| Compound | Space group | System | Method | Remark | Result | observed |
|---|---|---|---|---|---|---|
| TaNb2HfN4 | P3m1 | - | PET-OMat-S (machine-learned potential) | - | single-crystal elastic constant C44 149.3 GPa; isotropic Poisson ratio (VRH) 0.280; longitudinal acoustic velocity (polycrystalline average) 6.858 km/s; polycrystalline transverse sound velocity 3.791 km/s; elastic Debye temperature θD 564.7 K | - |
| chalcopyrite beryllium silicon nitride | - | pressurized to 7.5 GPa | r2SCAN | - | softest optical mode frequency at q = 0 (negative if unstable) 458.9 cm-1; mean κ_lat (T = 300 K) 213.8 W m⁻¹ K⁻¹; 300 K lattice thermal conductivity (LTC) transverse to the c axis 201.6 W m⁻¹ K⁻¹; c-axis component of the lattice thermal conductivity tensor at room temperature 238.4 W m⁻¹ K⁻¹; directionally averaged lattice thermal conductivity at room temperature without isotope scattering 225.2 W m⁻¹ K⁻¹ | - |
| Rh2FeZr3 | P4/mmm | - | PET-OMat-S (machine-learned potential) | - | volume 17.3 Å³/atom | - |
| AlWTi | Fmm2 | - | r2SCAN | - | electronic density of states near the Fermi level (within about 0.2 eV) 0.760 states/eV per atom | - |
| TiClI3 | P6_3mc | pressurized to 3 GPa | MACE-MPA-0+D3(BJ) (machine-learned potential) | - | volume 33.8 Å³/atom | - |
| Sc3La2P4As | Imm2 | - | MN15-L | - | electronic density of states near the Fermi level (within about 0.2 eV) 0.078 states/eV per atom | - |
| Ga2AgAu2 | P-3m1 | - | HSE06 | doubtful: it relaxed to a cell whose proportions differ from the given one's by over 8% | heat of formation -0.16 eV atom⁻¹ | - |
| WNbSiC3 | P3m1 | - | r2SCAN | - | electronic density of states near the Fermi level (within about 0.2 eV) 0.402 states/eV per atom | - |
| Rb2AsOF5 | I4mm | - | SevenNet-l3i5 (machine-learned potential) | without LO-TO splitting | highest optical phonon frequency at Γ 849 cm-1 | - |
| Al2InP3 | P3m1 | pressurized to 3 GPa | WC | - | calculated direct gap Eg,dir 2.024 eV | - |
| WMo3Ta2 | Cmmm | - | r2SCAN-L | - | heat of formation -0.16 eV atom⁻¹ | - |
| elemental gallium | Cmcm | - | LDA | - | volume 17.5 Å³/atom | volume 18.68 Å³/atom (257 K, diffraction) |
| HgScCsBr6 | P312 | pressurized to 1 GPa | PBEsol | - | mean electronic dielectric constant ε∞ 3.856; zero-frequency electronic refractive index (directional average) 1.964; ne − no -0.230 | - |
| CdHg3O4 | Pm | -2% biaxial strain in the (010) plane | rVV10 | without LO-TO splitting | highest optical phonon frequency at Γ 547 cm-1 | - |
| MoWV6 | P4/mmm | - | PBEsol | - | bulk modulus B 223 GPa | - |
| In3GaB2P6 | P3m1 | - | r2SCAN | - | heat of formation -0.07 eV atom⁻¹ | - |
| BiCa4SeSI | I-4m2 | - | PBEsol | - | bulk modulus B 41 GPa | - |
| SnHgAg2STe3 | Cm | pressurized to 4 GPa | SG4 | - | volume 26.9 Å³/atom | - |
| Zr3N2 | R-3m | uniaxial strain ε = +2.4% along [1-100] | rev-vdW-DF2 | - | electronic density of states near the Fermi level (within about 0.2 eV) 0.516 states/eV per atom | - |
| LaCsS2O8 | P-3m1 | - | EV93 | - | calculated direct gap Eg,dir 4.529 eV | - |
| Sc2TiRh3 | P4/mmm | - | r2SCAN | - | lattice parameter a 3.134 angstrom; c 9.766 angstrom; D_calc 7.728 g/cm3; average nearest-neighbor distance 2.715 angstrom | - |
| Cu3AsTe2Se2 | C2 | +3% uniaxial strain along [001] | r2SCAN+SOC | - | calculated energy band gap 0.00 eV | - |
| pyrochlore V2Lu2O7 | - | pressurized to 9 GPa | HSE06 | - | largest single-site spin moment (m_max) 0.867 μB | V2Lu2O7 (Fd-3m) at ambient pressure: ordered moment 0.97 μB (powder, for V, 5 K, SQUID saturation moment per V) |
| VLi3S2Se2 | Cmm2 | - | vdW-DF2 | - | heat of formation -1.24 eV atom⁻¹ | - |